First-principles data

Calculations on Cl₈HgK₂Re (space group #10) with r²SCAN+rVV10 shifted to the HSE06 gap yield a n_∞ of 1.79, an electronic contribution to the dielectric constant of 3.22, a RI at 589 nm of 1.84, an optical anisotropy Δn in the long-wavelength limit of 0.104, a birefringence Δn at 589 nm of 0.113 and a V_d of 19.

Calculations on SrAl2SiO6 (space group C2/c) with r²SCAN shifted to the HSE06 gap yield a n_∞ of 1.61, an electronic contribution to the dielectric constant of 2.60, a RI at 589 nm of 1.63, an optical anisotropy Δn in the long-wavelength limit of 0.038, a birefringence Δn at 589 nm of 0.039 and a V_d of 66.

Calculations on O3-type potassium chromite with r²SCAN+U shifted to the HSE06 gap yield a n_∞ of 1.97, an electronic contribution to the dielectric constant of 3.87, a RI at 589 nm of 2.01, an optical anisotropy Δn in the long-wavelength limit of 0.123, a birefringence Δn at 589 nm of 0.139 and a V_d of 32.

Calculations on In2NpO6 (space group P42/mnm) with r²SCAN shifted to the HSE06 gap yield a n_∞ of 2.12, an electronic contribution to the dielectric constant of 4.48, a RI at 589 nm of 2.18, an optical anisotropy Δn in the long-wavelength limit of 0.096, a birefringence Δn at 589 nm of 0.101 and a V_d of 22.

With r²SCAN shifted to the HSE06 gap, we obtain for Ca₃O₁₂PbTi₄ (space group #6) a n_∞ of 2.32, an electronic contribution to the dielectric constant of 5.36, a RI at 589 nm of 2.42, an optical anisotropy Δn in the long-wavelength limit of 0.041, a birefringence Δn at 589 nm of 0.049 and a V_d of 17.

With r²SCAN shifted to the HSE06 gap, we obtain for GdLiP₂S₆ (space group #2) a n_∞ of 2.30, an electronic contribution to the dielectric constant of 5.29, a RI at 589 nm of 2.40, an optical anisotropy Δn in the long-wavelength limit of 0.211, a birefringence Δn at 589 nm of 0.236 and a V_d of 17.

With r²SCAN shifted to the HSE06 gap, we obtain for Ce₂S₅Zr (space group #62) a n_∞ of 2.72, an electronic contribution to the dielectric constant of 7.38, a RI at 589 nm of 2.95, an optical anisotropy Δn in the long-wavelength limit of 0.131, a birefringence Δn at 589 nm of 0.076 and a lowest photon energy with direct absorption coefficient α_dir ≥ 1 μm⁻¹ of 1.73 eV.

With r²SCAN+U+rVV10 shifted to the HSE06 gap, we obtain for FeI₃Tl (space group #62) a n_∞ of 2.35, an electronic contribution to the dielectric constant of 5.52, a RI at 589 nm of 2.48, an optical anisotropy Δn in the long-wavelength limit of 0.054, a birefringence Δn at 589 nm of 0.069 and a V_d of 13.

Calculations on RbS₄TiY (space group #11) with r²SCAN+rVV10 shifted to the HSE06 gap yield a n_∞ of 2.27, an electronic contribution to the dielectric constant of 5.17, a RI at 589 nm of 2.43, an optical anisotropy Δn in the long-wavelength limit of 0.124, a birefringence Δn at 589 nm of 0.165 and a V_d of 10.

Calculations on Ca2MnCr2O8·2H2O (space group P-1) with r²SCAN+U shifted to the HSE06 gap yield a n_∞ of 1.96, an electronic contribution to the dielectric constant of 3.83, a RI at 589 nm of 2.06, an optical anisotropy Δn in the long-wavelength limit of 0.090, a birefringence Δn at 589 nm of 0.196 and a lowest photon energy with direct absorption coefficient α_dir ≥ 1 μm⁻¹ of 2.36 eV.

Calculations on BaCuNaO₂ (space group #13) with r²SCAN shifted to the HSE06 gap yield a n_∞ of 1.96, an electronic contribution to the dielectric constant of 3.83, a RI at 589 nm of 2.02, an optical anisotropy Δn in the long-wavelength limit of 0.043, a birefringence Δn at 589 nm of 0.053 and a V_d of 21.

With r²SCAN+rVV10 shifted to the HSE06 gap, we obtain for AsBaCu (space group #109) a n_∞ of 3.47, an electronic contribution to the dielectric constant of 12.1, a RI at 589 nm of 4.23, an optical anisotropy Δn in the long-wavelength limit of 0.340, a birefringence Δn at 589 nm of 0.531 and a lowest photon energy with direct absorption coefficient α_dir ≥ 1 μm⁻¹ of 0.77 eV.

In the lab, CsCuCl3 (P6122) shows a refractive index of 1.75 (powder, at 589 nm, in the basal plane, grain immersion). With r²SCAN+rVV10 shifted to the HSE06 gap, we obtain for cesium copper trichloride (CsCuCl₃) (space group #178) a n_∞ of 1.82, an electronic contribution to the dielectric constant of 3.30, a RI at 589 nm of 1.89, an optical anisotropy Δn in the long-wavelength limit of 0.033, a birefringence Δn at 589 nm of 0.039 and a V_d of 10.

Calculations on C₁₁H₁₂O₄ (space group #2) with r²SCAN+rVV10 shifted to the HSE06 gap yield a n_∞ of 1.70, an electronic contribution to the dielectric constant of 2.88, a RI at 589 nm of 1.73, an optical anisotropy Δn in the long-wavelength limit of 0.259, a birefringence Δn at 589 nm of 0.295 and a V_d of 25.

Calculations on Rb3CuMn2Cl9 (space group C2/m) with r²SCAN+U shifted to the HSE06 gap yield a n_∞ of 1.99, an electronic contribution to the dielectric constant of 3.96, a RI at 589 nm of 2.60, an optical anisotropy Δn in the long-wavelength limit of 0.244, a birefringence Δn at 589 nm of 1.712 and a lowest photon energy with direct absorption coefficient α_dir ≥ 1 μm⁻¹ of 1.53 eV.

With r²SCAN+rVV10 shifted to the HSE06 gap, we obtain for Tl2BaUCl8 (space group Pmmm) a n_∞ of 1.87, an electronic contribution to the dielectric constant of 3.49, a RI at 589 nm of 1.92, an optical anisotropy Δn in the long-wavelength limit of 0.032, a birefringence Δn at 589 nm of 0.030 and a lowest photon energy with direct absorption coefficient α_dir ≥ 1 μm⁻¹ of 2.68 eV.